First-principles data

YPt5Si2 [Immm]; r²SCAN; bare plasma frequency ωpl: 3.56 eV; Fermi velocity vF (rms): 4.59 ×10⁵ m/s; interconnect figure of merit ρλ: 19.8 ×10⁻¹⁶ Ω m²; ħω_p,min: 3.10 eV; largest principal plasma frequency: 3.90 eV; ρλ product along the best axis: 14.7 ×10⁻¹⁶ Ω m²
Ti4Fe3Pt [P4/mmm]; r²SCAN; R(450 nm): 45 %; R(550 nm): 50 %; R(633 nm): 53 %; R(650 nm): 54 %
SrAuTeO6 [C2]; r²SCAN; avg. Bader vol. (Sr): 17.9 Å³; avg. Bader vol. (Au): 14.4 Å³; avg. Bader vol. (Te): 8.7 Å³; avg. Bader vol. (O): 15.2 Å³
Au2F [C2]; r²SCAN; PDOS(EF) of gold 5d orbitals per eV per atom of Au: 0.24; PDOS(EF) of fluorine 2p orbitals per eV per atom of F: 0.12
monoclinic zirconium(IV) oxide; HSE; calculated direct gap Eg^dir: 5.26 eV; calculated SOC-corrected band gap: 5.21 eV [observed: smallest direct gap 5.3 eV (monoclinic, electron energy loss spectroscopy), band gap 5.5 eV]
MoPt5Zn4 [P4/mmm]; r²SCAN; Bader partial charge averaged over Mo sites: 0.94 e; Bader partial charge averaged over Pt sites: -0.70 e; Bader partial charge averaged over Zn sites: 0.64 e
Cs2CuPuBr6 [C2/m]; r2SCAN+rVV10; ΔE_hull: 21 meV per atom; atomisation energy per atom: 3.52 eV atom⁻¹; ρ: 5.12 g/cc; formation energy with SOC: -1.680 eV atom⁻¹
potassium metagermanate [Cmc2_1]; r²SCAN; volume: 18.1 Å3/atom
La3AcH8 [Pm-3m]; r²SCAN; interband ε2 at 3 eV: 2.6; interband ε2 at 5 eV: 5.6
ErRh3B [Pm-3m]; r²SCAN; volume-normalized absorption cross section of a small nanosphere in water (400–700 nm): 10 μm²/μm³; volume-normalized absorption cross section of a small nanosphere in water (700–1350 nm): 3.5 μm²/μm³
yttrium vanadate [Cmcm]; HSE; calculated E_gap: 4.88 eV [observed: YVO4 (I41/amd): optical gap 4.0 eV (absorption edge, approximate)]
Sc4AsTe4 [C2/m]; r2SCAN+rVV10; electronic DOS at the Fermi energy: 0.30 per eV per atom
Na5Nd4Ge4O16F [I-4]; HSE (remark: 4f levels left out); calculated direct gap Eg^dir: 5.62 eV
IrIn6Sb2 [P-62m]; r2SCAN+rVV10; color coordinate L*: 85; a*: 0.00; b* coordinate in CIELAB colour space: 3; colour coordinate C* (CIELAB): 3
Ti2Pt2In [P42/mnm]; r²SCAN; R(450 nm): 55 %; R(550 nm): 57 %; R(633 nm): 61 %; R(650 nm): 61 %
La8CoZn2 [C2/m]; r²SCAN; formation energy from the elements: -0.11 eV atom⁻¹